{"compound": "monoclinic CaAu2GeS2Se2", "space_group": "C2, monoclinic", "system": "+2.4% biaxial strain in the (100) plane", "method": "r2SCAN+D3(BJ)", "reciprocal of the direction-averaged inverse hole effective mass [m0]": 0.597, "E_strain [meV per atom]": 3.819, "average in-plane stress (tensile positive) [GPa]": 1.068}
{"compound": "triclinic C20H14N2O8", "space_group": "P-1, triclinic", "system": "at 8 GPa", "method": "rVV10", "remark": "doubtful: the cell isn't fully relaxed; without LO-TO splitting", "ω_max(Γ) [cm⁻¹]": 3211}
{"compound": "trigonal Cd4Hg2S5Se", "space_group": "P3m1, trigonal", "method": "PET-OMat-S (machine-learned potential)", "cell volume per atom [Å³/atom]": 27.1}
{"compound": "carbon dioxide-III", "system": "-2.4% uniaxial strain along [100]", "method": "r2SCAN+D3(BJ)", "theoretical Eg^dir [eV]": 7.835}
{"compound": "rhombohedral NaLi2Rh3Se6", "space_group": "R-3, rhombohedral", "method": "PBEsol", "polycrystalline shear modulus in the Voigt-Reuss-Hill approximation [GPa]": 31.56, "aggregate Young's modulus Y (VRH) [GPa]": 80.73, "single-crystal elastic constant C11 [GPa]": 134.8, "single-crystal elastic constant C12 [GPa]": 49.31, "single-crystal elastic constant C13 [GPa]": 37.92}
{"compound": "rhombohedral Mg2HfBiO6", "space_group": "R3, rhombohedral", "method": "r2SCAN", "cell volume per atom [Å³/atom]": 11.9}
{"compound": "cubic LiSe2", "space_group": "Pa-3, cubic", "method": "r2SCAN-L", "D(E) averaged from about 0.4 eV below to about 0.4 eV above EF [states/eV per atom]": 0.915}
{"compound": "trigonal ScHf3C2Te2", "space_group": "P3m1, trigonal", "method": "PBEsol", "cell volume per atom [Å³/atom]": 17.2}
{"compound": "tetragonal BaCu2Ga2", "space_group": "P4/nmm, tetragonal", "method": "MACE-MPA-0 (machine-learned potential)", "cell volume per atom [Å³/atom]": 20.9}
{"compound": "tetragonal Ba2UCuO6", "space_group": "I4/m, tetragonal", "method": "PBEsol", "largest atomic spin magnetic moment [μB]": 0.554}
{"compound": "trigonal CoNiAl", "space_group": "P3m1, trigonal", "method": "r2SCAN", "D(E) averaged from about 0.2 eV below to about 0.2 eV above EF [states/eV per atom]": 0.810, "spin polarization around the Fermi energy [%]": -54.53, "largest atomic spin magnetic moment [μB]": 2.046}
{"compound": "tetragonal Na2HCl", "space_group": "P4/mmm, tetragonal", "method": "HSE06", "remark": "doubtful", "electron effective mass m* [m0]": 0.43}
{"compound": "okayamalite (Ca2B2SiO7)", "system": "-1% uniaxial strain along [100]", "method": "PBEsol", "E_strain [meV per atom]": 0.826, "σ_uniaxial (tensile > 0) [GPa]": -2.556}
{"compound": "Ir8Fe", "space_group": "I4/mmm", "method": "PBEsol", "incompressibility [GPa]": 355}
{"compound": "CdPb4S4Se", "space_group": "R3m", "system": "+2.25% uniaxial strain along [11-20]", "method": "GW (G₀W₀@r2SCAN)", "theoretical Eg^dir [eV]": 0.931}
{"compound": "TiMo3", "space_group": "Fm-3m", "method": "vdW-DF", "D(E) averaged from about 0.2 eV below to about 0.2 eV above EF [states/eV per atom]": 0.793, "mean Fermi velocity ⟨vF⟩ [10⁵ m/s]": 5.749}
{"compound": "hexagonal WNiP", "space_group": "P-62m, hexagonal", "system": "-1.2% uniaxial strain along [0001]", "method": "r2SCAN", "cell volume per atom [Å³/atom]": 12.1}
{"compound": "orthorhombic HfRhPb", "space_group": "Pnma, orthorhombic", "method": "HSE06", "D(E) averaged from about 0.4 eV below to about 0.4 eV above EF [states/eV per atom]": 0.452}
{"compound": "tetragonal CoCuO4", "space_group": "I4_1md, tetragonal", "system": "on the lattice of IrCuO4", "method": "r2SCAN", "magnetic moment [Bohr magnetons per atom]": 0.48}
{"compound": "tetragonal CuGa2PSe2", "space_group": "I-4m2, tetragonal", "method": "PBEsol", "remark": "without LO-TO splitting", "ω_max(Γ) [cm⁻¹]": 352}
{"compound": "rhombohedral Ge3Bi2Se6", "space_group": "R3m, rhombohedral", "system": "at 1.5 GPa", "method": "r2SCAN+rVV10", "cell volume per atom [Å³/atom]": 24.6}
{"compound": "Ta2GaC MAX phase", "system": "+1.5% uniaxial strain along [1-100]", "method": "r2SCAN-L", "D(E) averaged from about 0.2 eV below to about 0.2 eV above EF [states/eV per atom]": 0.397}
{"compound": "ScGe2SbTe5", "space_group": "P3m1", "system": "-1% biaxial strain in the (0001) plane", "method": "M11", "theoretical band-gap energy [eV]": 3.80}
{"compound": "TaMo6", "space_group": "R-3m", "method": "mBEEF", "remark": "doubtful: it includes the strain energy of another functional's geometry", "enthalpy of formation [eV atom⁻¹]": -0.07}
{"compound": "orthorhombic Ir5Au", "space_group": "Cmmm, orthorhombic", "method": "AM05", "D(E) averaged from about 0.2 eV below to about 0.2 eV above EF [states/eV per atom]": 1.303}
{"compound": "MoPdB2", "space_group": "Pnma", "method": "PBEsol", "enthalpy of formation [eV atom⁻¹]": -0.29}
{"compound": "tetragonal RbAgHgS2", "space_group": "I-4m2, tetragonal", "method": "mBEEF", "remark": "doubtful", "reciprocal of the direction-averaged inverse hole effective mass [m0]": 1.946}
{"compound": "tetragonal CH4N2O", "space_group": "P-42_1m, tetragonal", "system": "at 3 GPa", "method": "HISS", "theoretical band-gap energy [eV]": 7.64, "lab value": "CH4N2O (P-421m) at ambient pressure: optical gap 6.18 eV (optical data)"}
{"compound": "trigonal TaCr2CN2", "space_group": "P3m1, trigonal", "method": "PBEsol", "theoretical band-gap energy [eV]": 0.00}
{"compound": "orthorhombic Nb11Ru", "space_group": "Immm, orthorhombic", "method": "SOGGA", "D(E) averaged from about 0.4 eV below to about 0.4 eV above EF [states/eV per atom]": 1.077}
{"compound": "trigonal SnMo2S4Te2", "space_group": "P3m1, trigonal", "method": "r2SCAN+D3(BJ)", "cell volume per atom [Å³/atom]": 22.4}
{"compound": "orthorhombic TiNb5NiPt", "space_group": "Pmm2, orthorhombic", "system": "-1.5% biaxial strain in the (100) plane", "method": "PBEsol", "D(E) averaged from about 0.2 eV below to about 0.2 eV above EF [states/eV per atom]": 0.796, "E_strain [meV per atom]": 9.827, "average in-plane stress (tensile positive) [GPa]": -6.703}